We ran r²SCAN on Cd3Hg2Se2S3 (No. 44) and found that its volume is 27.1 Å³ per atom.
When FeIr2Ni (No. 119) is calculated with SevenNet-l3i5 (machine-learned potential), the volume is 12.7 Å³ per atom.
When Ag7Cu3 (Amm2) is calculated with r²SCAN, the volume is 15.6 Å³ per atom.
We ran r²SCAN+rVV10 on Ti2VPt (No. 40) and found that its volume is 14.9 Å³ per atom.
When stannite Cu2HgGeTe4 (I-42m) is calculated with r²SCAN, the volume is 28.7 Å³ per atom.
We ran MACE-MPA-0 (machine-learned potential) on MnFeCoPd8 (No. 8) and found that its volume is 14.8 Å³ per atom.
We ran PBEsol on ZnWSe4 (No. 30) and found that its volume is 20.9 Å³ per atom.
We ran r²SCAN+rVV10 on CuPS (No. 62) and found that its volume is 17.1 Å³ per atom.
We ran r²SCAN on La3YSn4 (No. 8) and found that its volume is 31.1 Å³ per atom.
When sodium hydrosulfide (No. 26) is calculated with PET-OMAD-S (machine-learned potential), the volume is 21.6 Å³ per atom.
We ran BEEF-vdW on Ca3Zn2Cd2 (Immm) and found that its volume is 27.5 Å³ per atom.
When Rb4O8I3Cl (No. 44) is calculated with PBEsol, the volume is 20.6 Å³ per atom.
When aluminum antimonate (No. 12) is calculated with PBEsol, the volume is 11.9 Å³ per atom.
We ran PBEsol on UIrSi3 (I4mm) and found that its volume is 16.5 Å³ per atom.
We ran PBEsol on TiRu3P2 (Pmc21) and found that its volume is 13.2 Å³ per atom.
When SnTe3 (P4/mmm) is calculated with r²SCAN, the volume is 32.4 Å³ per atom.
When KAgO2 (No. 63) is calculated with AM05, the volume is 19.5 Å³ per atom.
When Y6PdPtAg4 (No. 139) is calculated with PBEsol, the volume is 22.1 Å³ per atom.
We ran PET-OMat-S (machine-learned potential) on LaNiAu2 (Cmcm) and found that its volume is 20.0 Å³ per atom.
We ran PBEsol on Sb2InSe4Cl (P-1) (remark: doubtful) and found that its volume is 25.5 Å³ per atom.
We ran r²SCAN+D3(BJ) on dititanium nitride (No. 162) and found that its volume is 12.0 Å³ per atom. Experiment gives Ti2N (I41/amd) a volume of 12.58 Å³/atom (diffraction).
When ZrTi2Ir2RhIn3 (No. 38) is calculated with r²SCAN, the volume is 17.5 Å³ per atom.
We ran PBEsol on ScAg5 (No. 216) and found that its volume is 18.1 Å³ per atom.
When AgSb3Te4 (I4/mmm) is calculated with r²SCAN+D3(BJ)-ATM, the volume is 29.3 Å³ per atom.
We ran PET-MAD-S 1.6 (machine-learned potential) on CrB-type zirconium monosilicide and found that its volume is 17.7 Å³ per atom. In the lab, it shows a volume of 17.49 Å³/atom (diffraction).
When TiSn2Se6 (No. 12) is calculated with r²SCAN+D3(BJ), the volume is 25.1 Å³ per atom.
We ran PET-OMAD-S (machine-learned potential) on Ba3SnN (No. 194) and found that its volume is 33.4 Å³ per atom.
We ran MS1 on Fr4CuBr3 (No. 65) and found that its volume is 53.0 Å³ per atom.
We ran r²SCAN on TiRu2NiAl2 (No. 99) and found that its volume is 13.3 Å³ per atom.
When Al7P4Sb3 (No. 146) is calculated with vdW-DF2, the volume is 25.6 Å³ per atom.
We ran r²SCAN on ordered Cd0.25Hg0.75Te (No. 160) and found that its volume is 35.5 Å³ per atom.
When SiN2 (No. 205) is calculated with r²SCAN, the volume is 7.3 Å³ per atom.